Computed values

## RbYS2 (R-3m)
DFT-PBE results
density: 3.584 g/cm³
mean distance to the nearest neighbour: 2.916 Å
lattice constant a: 4.077 Å
lattice constant c: 23.03 Å
mean distance from the Rb site to its 6 nearest neighbours: 3.338 Å
measured: a = 4.044, c = 22.827 Å (302 K, diffraction)

## Pb₂CGe (No. 115)
DFT-PBE results
density: 7.945 g/cm³
mean distance to the nearest neighbour: 2.496 Å
lattice constant a: 4.062 Å
mean distance from the Pb site to its 2 nearest neighbours: 2.408 Å

## Sr₂HfSi₂O₈ (No. 100)
DFT-PBE results
density: 4.630 g/cm³
mean distance to the nearest neighbour: 1.829 Å
lattice constant a: 8.715 Å
lattice constant c: 5.080 Å
mean distance from the Hf site to its first shell of neighbours: 1.886 Å

## MoOsSe₂Te₂ (No. 10)
DFT-PBE results
density: 8.710 g/cm³
mean distance to the nearest neighbour: 2.569 Å
lattice constant a: 5.521 Å
lattice constant b: 3.744 Å
lattice constant c: 6.458 Å
β of the conventional cell: 93.00 °